WC run on Cd2Hg5S7 in R3m finished: volume = 26 Å³ per atom
PBE run on Li2TiMoO6 in P4/mmm, No. 123 finished: volume = 11 Å³ per atom
PBEsol run on HfTa5C6 in P-3m1, No. 164 finished: volume = 11 Å³ per atom
PBEsol run on lithium cuprate (Li2CuO2) in C2/c, No. 15, uniaxially strained by -1.5% along [100] finished: volume = 10 Å³ per atom [measured: unstrained Li2CuO2 (Immm): volume = 9.80 Å³/atom (diffraction)]
PBE run on ordered Mg0.5Zn0.5O in P-4m2, No. 115 finished: volume = 12 Å³ per atom
GFN1-xTB (tight binding) run on GaAl2P3 in P3m1, No. 156 finished: volume = 22 Å³ per atom
GFN1-xTB (tight binding) run on W2Mo2S3Se5 in P3m1, No. 156, -3% equibiaxial strain in (0001) finished: volume = 18 Å³ per atom
rigid-ion Morse (force field) run on MgZnSn4O10 in Amm2, No. 38, -1% equibiaxial strain in (001) finished: volume = 13 Å³ per atom
PBE run on Si2CSn in Pmm2, No. 25, at 12 GPa finished: volume = 16 Å³ per atom
PBEsol run on In2SnO5 in Pnma, No. 62 finished: volume = 14 Å³ per atom
rev-vdW-DF2 run on ordered Si2.5Ge0.5C2 in I-4, No. 82, +0.5% equibiaxial strain in (001) finished: volume = 12 Å³ per atom
PBE+U run on RbNiGaF6 in Imma, No. 74 finished: volume = 15 Å³ per atom
PBEsol run on TiVO4 in Pc, No. 7, -3% equibiaxial strain in (010) finished: volume = 10 Å³ per atom
PET-MAD-S 1.6 (machine-learned potential) run on ordered Zr0.25Ti0.75O2 in C2/m, No. 12, -1% equibiaxial strain in (001) finished: volume = 11 Å³ per atom
PBE+D3 run on AgNaBr2 in R-3m, No. 166 finished: volume = 25 Å³ per atom
PBEsol run on Rb2Au2I5Cl in Cm, No. 8, -2% equibiaxial strain in (100) finished: volume = 36 Å³ per atom
r²SCAN run on PtCu in Pm-3m, No. 221 finished: volume = 13 Å³ per atom
PET-OMat-S (machine-learned potential) run on ordered GaP0.25As0.75 in P3m1, No. 156, at 4.5 GPa finished: volume = 22 Å³ per atom
PET-OMAD-S+D3(BJ) (machine-learned potential) run on AgAlSSe in R3m, No. 160, -3% equibiaxial strain in (0001) finished: volume = 22 Å³ per atom
Stillinger-Weber (force field) run on ordered ZnS0.8Se0.2 in R3m, No. 160 finished: volume = 20 Å³ per atom
PBE run on Cr3ZnN in Pm-3m (remark: doubtful: a missing or small moment may come from starting with too little spin, or none) finished: volume = 11 Å³ per atom
PBE run on AuAg2Sb2 in P-3m1, No. 164, at 2 GPa finished: volume = 21 Å³ per atom
PBE run on rock-salt aluminum nitride, -2% equibiaxial strain in (111) finished: volume = 8 Å³ per atom [measured: unstrained AlN (P63mc): volume = 10.43 Å³/atom (diffraction)]
r²SCAN run on ZrNb2TaSi8 in C222, +3.6% biaxial strain in the (001) plane finished: volume = 16 Å³ per atom